BaPbTi₂O₆ [#123] by GGA-PBEsol → density 7.242 g/cm³, mean distance to the closest neighbouring atom 2.130 Å, a-axis length 3.949 Å, c-axis length 7.886 Å, avg. NN distance at the Ti site (6 neighbors) 1.973 Å
Sn₃Pb₃Si₂ [#25] by GGA-PBEsol → volume 33 Å3/atom
Si₂GeO₆ [#5], -1% uniaxial strain along [010] by optB88-vdW → conduction-band effective mass 0.53 m_e
Pb₂SnTiO₆ [#225], -2.25% biaxial strain in the (001) plane, other dimensions held by r²SCAN+SOC → conduction-band effective mass 0.29 m_e
Sr2RhO4 [I4/mmm], at 6 GPa by GGA-PBE → volume 13 Å3/atom
W₂MoO₉ [#65], -1.2% uniaxial strain along [010] by GGA-PBEsol → maximum first-shell bond length around tungsten 1.912 Å, average Poisson strain 0.167 %
Pb2ZrSnO6 [Pmm2] by MACE-MPA-0 (machine-learned potential) → volume 15 Å3/atom
Na₄Br₃Cl [#221] by LDA → orientationally averaged effective hole mass (harmonic average) 0.907 m_e
Zr3S5Se, sheet by GGA-PBE → CBM depth below vacuum 5.2 eV
YCd₂Ge₂ [#164] by GGA-PBE → ρλ along the c-axis 15.38 10⁻¹⁶ Ω m²
Ru₃Co₅ [#25], on the lattice of Fe3Co5 by revTPSS → net magnetic moment μ 0.9 μB per atom
delta′-niobium(III) nitride [#194], started as NiAs type by r²SCAN → isotropic aggregate VS 4.641 km/s, Debye temperature ΘD from the average sound velocity 694.7 K [experimental value: NbN (hexagonal epsilon-NbN, P63/mmc): transverse speed of sound 4.91 km/s (ceramic, 300 K, ultrasonic interferometry), Debye temperature 738 K (ceramic, 300 K, from elastic constants, ultrasonic interferometry)]
MgSnV₂O₈ [#38] by LDA → heat of formation -2.2 eV per atom
Pt [Fm-3m] by r²SCAN → volume 15 Å3/atom [experimental value: volume 15.08 Å³/atom (diffraction)]
WMoS₄, nanosheet, +1% biaxial strain in its plane by HSE → calculated Eg^dir 2.114 eV
NiSb [P63/mmc], started as wurtzite by r²SCAN → calculated Eg 0.0 eV
K₂CuAs [#63], at 4.5 GPa by PET-MAD-S 1.6 (machine-learned potential) → volume 24 Å3/atom
AgCuSn [#107], at 8 GPa by GGA-PBE → average DOS within approximately ±0.2 eV of the Fermi level 0.261 states/eV per atom, ⟨vF⟩ 10.74 10⁵ m/s
Ti₄InAlC₂ [#187] by GGA-PBEsol → average DOS within approximately ±0.2 eV of the Fermi level 0.317 states/eV per atom
WMoSe₄, nanosheet, +2% biaxial strain in its plane by HSE06@PBE → ionisation energy 5.4 eV
HfGeO4 [R-3m] by CHGNet 0.3.0 (machine-learned potential) → shear modulus (VRH average) 58.57 GPa, Young's modulus E in the Hill approximation 162.1 GPa, elastic stiffness c11 371.4 GPa, elastic stiffness c12 213.6 GPa, elastic stiffness c13 234.0 GPa, elastic stiffness c33 216.0 GPa
Ta4RuS8 [P-3m1], +3% biaxial strain in the (0001) plane, other dimensions held by revPBE → average DOS within approximately ±0.4 eV of the Fermi level 0.473 states/eV per atom
tungsten triselenide [#130] by PBE+D3(BJ) → heat of formation 0.0 eV per atom
2H-molybdenum(IV) selenide [#194], at 1 GPa by rev-vdW-DF2 → a-axis length 3.291 Å, c-axis length 12.82 Å, density 7.010 g/cm³, mean distance to the closest neighbouring atom 2.535 Å [experimental value: MoSe2 (P63/mmc) at ambient pressure: a = 3.3 Å; MoSe2 (hexagonal, P63/mmc) at ambient pressure: density 6.9 g/cm³ (298 K)]